Computed values

Experimentally, MoSe1.5Te0.5 (alloy, P63/mmc) has an optical gap of 1.42 eV (1 layer, photoluminescence peak). According to HSE06@PBE, trigonal ordered MoSe1.5Te0.5 (P3m1, #156) has a calculated smallest direct gap of 1.326 eV.
At the GW (G₀W₀@PBE) level, orthorhombic CdZnSeTe (Pmm2, #25) shows a calculated smallest direct gap of 1.438 eV.